First-principles data

When NbRu3 [P63/mmc] is calculated with DFT (PBEsol), the average volume per atom is 14.3 Å³/atom. When cubic InLa$_{2}$Si [Fm$\bar{3}$m, no. 225] is calculated with DFT (PBEsol), the average volume per atom is 26.9 Å³/atom. When cubic IrCdNaH$_{6}$ [F$\bar{4}$3m, no. 216] (7.5 GPa) is calculated with DFT (PBEsol), the average volume per atom is 8.3 Å³/atom. We ran HSE06 hybrid DFT on rhombohedral FeCrF$_{6}$ [R$\bar{3}$, no. 148] (remark: not the ground state) and found that its average volume per atom is 13.2 Å³/atom. We ran HSE06 hybrid DFT on orthorhombic InMg$_{2}$KSe$_{2}$S$_{2}$ [Fmm2, no. 42] and found that its average volume per atom is 27.7 Å³/atom. When orthorhombic Zn$_{3}$SnSe$_{2}$Te$_{2}$ [Amm2, no. 38] is calculated with PET-OMAD-S (machine-learned potential), the average volume per atom is 26.7 Å³/atom. We ran r2SCAN meta-GGA on cubic In$_{2}$Ti$_{6}$CN [Fm$\bar{3}$m, no. 225] and found that its average volume per atom is 14.9 Å³/atom. When monoclinic V$_{2}$Nb$_{2}$CN$_{3}$ [Pm, no. 6] is calculated with r2SCAN meta-GGA, the average volume per atom is 9.9 Å³/atom. We ran PET-OMat-S (machine-learned potential) on monoclinic HgCd$_{2}$MgTe$_{4}$ [Pm, no. 6] (2 GPa) and found that its average volume per atom is 34.2 Å³/atom. When tetragonal Ga$_{2}$Pd [I4/mcm, no. 140] is calculated with HSE06 hybrid DFT, the average volume per atom is 16.5 Å³/atom. We ran DFT-LDA on L21 AlFeCo$_{2}$ (-3.6% [001] uniaxial strain) and found that its average volume per atom is 10.7 Å³/atom. We ran GFN1-xTB (tight binding) on rhombohedral Al$_{2}$In$_{3}$P$_{2}$As$_{3}$ [R3m, no. 160] (under biaxial strain of +1% in the (0001) plane) and found that its average volume per atom is 24.9 Å³/atom. When wurtzite CdTe (under biaxial strain of +3% in the (11$\bar{2}$0) plane) is calculated with HSE06 hybrid DFT, the average volume per atom is 36.6 Å³/atom. Experiment gives unstrained CdTe (F-43m) a volume of 34.01 Å³/atom (diffraction). When monoclinic ZrSe$_{2}$Br$_{2}$ [C2/m, no. 12] is calculated with HSE06+D3, the average volume per atom is 28.4 Å³/atom. We ran DFT-LDA on CIN [R3m] (at 4 GPa) and found that its average volume per atom is 18.7 Å³/atom. When LuTi2Ga4 [I4/mmm] is calculated with r2SCAN+SOC, the average volume per atom is 17.1 Å³/atom. We ran OFR2 on trigonal BiSnIn$_{2}$Au [P3m1, no. 156] and found that its average volume per atom is 26.7 Å³/atom. We ran PET-OMAD-S (machine-learned potential) on cubic ZrN and found that its average volume per atom is 11.8 Å³/atom. Measurements on it find a volume of 11.99 Å³/atom (diffraction). We ran DFT (PBEsol) on rhombohedral Zn$_{4}$CdS$_{3}$Se$_{2}$ [R3m, no. 160] and found that its average volume per atom is 21.5 Å³/atom. When InAl3As2Sb2 [R3m] (at 6 GPa) is calculated with DFT (PBEsol), the average volume per atom is 25.0 Å³/atom. We ran r2SCAN+rVV10 on Ni3Sn-type InNi$_{3}$ (-0.8% [1$\bar{1}$00] uniaxial strain) and found that its average volume per atom is 12.5 Å³/atom. When tetragonal Au$_{6}$PdLi [I4/mmm, no. 139] is calculated with TM, the average volume per atom is 16.2 Å³/atom. We ran PET-OMAD-S (machine-learned potential) on tetragonal SnAgCa$_{2}$ [P4/mmm, no. 123] and found that its average volume per atom is 25.5 Å³/atom. We ran DFT-LDA on chalcopyrite BeSiN2 [I-42d] and found that its average volume per atom is 8.1 Å³/atom. Experimentally, BeSiN2 (Pna21) has a volume of 8.36 Å³/atom (diffraction). We ran HSE06 hybrid DFT on orthorhombic ZnHg$_{3}$Te$_{4}$ [Amm2, no. 38] (2 GPa) and found that its average volume per atom is 32.3 Å³/atom. We ran rev-vdW-DF2 on orthorhombic Hg$_{2}$Li$_{2}$RbCsTe$_{4}$ [Cmm2, no. 35] and found that its average volume per atom is 35.5 Å³/atom. When hexagonal ZnBaSi [P6$_{3}$/mmc, no. 194] is calculated with HISS, the average volume per atom is 27.0 Å³/atom. Measurements on it find a volume of 26.90 Å³/atom (diffraction). When B20 AlPt [P2$_{1}$3, no. 198] (under biaxial strain of +0.8% in the (111) plane) is calculated with EAM (force field), the average volume per atom is 15.4 Å³/atom. We ran BEEF-vdW on trigonal VMoS$_{2}$Se$_{2}$ [P3m1, no. 156] (3 GPa) and found that its average volume per atom is 18.6 Å³/atom. We ran HISS on In3AlN4 [R3m] and found that its average volume per atom is 13.9 Å³/atom. We ran DFT-LDA on cubic GaBi$_{3}$O [Pm$\bar{3}$m, no. 221] and found that its average volume per atom is 23.3 Å³/atom. When Sr4BiAs [Cmcm] is calculated with DFT (PBEsol), the average volume per atom is 34.8 Å³/atom.